## rhombohedral Be12 Cl1 Na1 S12 (R3, No. 146)
r²SCAN results
theoretical band gap: 3.60 eV

## matlockite-type BiOCl
HSE06+D3 results
theoretical band gap: 3.61 eV
measured: band gap 3.19 eV (indirect)

## ZnW2O2S5 (C2)
HSE06 results
theoretical band gap: 2.21 eV

## rhombohedral InTaS2 (indium tantalum sulfide) (R-3m, No. 166)
r²SCAN results
theoretical band gap: 0.00 eV

## Ba2MgSb2 (Pnma)
HSE06 results
theoretical band gap: 1.13 eV

## orthorhombic SrAlH5 (strontium aluminum hydride) (Ama2, No. 40)
HSE06 results
theoretical band gap: 4.27 eV

## trigonal H1 Li1 O1 (P-3m1, No. 164)
HSE06 results
theoretical band gap: 5.87 eV

## monoclinic Ba1 Ga2 Si1 Te6 (C2/c, No. 15)
HSE06 results
theoretical band gap: 0.77 eV

## monoclinic BeIn2S4 (beryllium indium sulfide) (P2_1/m, No. 11)
HSE06 results
theoretical band gap: 2.77 eV

## monoclinic Cs3 Gd1 O8 P2 (P2_1, No. 4)
r²SCAN results
theoretical band gap: 4.73 eV

## K5Na(IO3)6 (P3)
G0W0 with spin-orbit coupling results
theoretical band gap: 5.08 eV

## defect chalcopyrite CdAl2S4 (I-4, No. 82)
r2SCAN+rVV10 results
theoretical band gap: 3.40 eV
measured: optical gap 3.94 eV (assuming a direct transition, at 85 K, from optical transmittance and reflectance, on a single crystal)

## orthorhombic Cs2Pt3Si4 (cesium platinum silicide) (Ibam, No. 72), ISPIN = 1
r2SCAN+rVV10 results
theoretical band gap: 0.00 eV

## hexagonal Y2Os2I (yttrium osmium iodide) (P-6m2, No. 187)
r²SCAN results
theoretical band gap: 0.00 eV

## trigonal NiAuSb2 (nickel gold antimonide) (P-3m1, No. 164)
r²SCAN results
theoretical band gap: 0.00 eV

## rhombohedral CdHfO3 (cadmium hafnium oxide) (R-3, No. 148)
r²SCAN results
theoretical band gap: 3.58 eV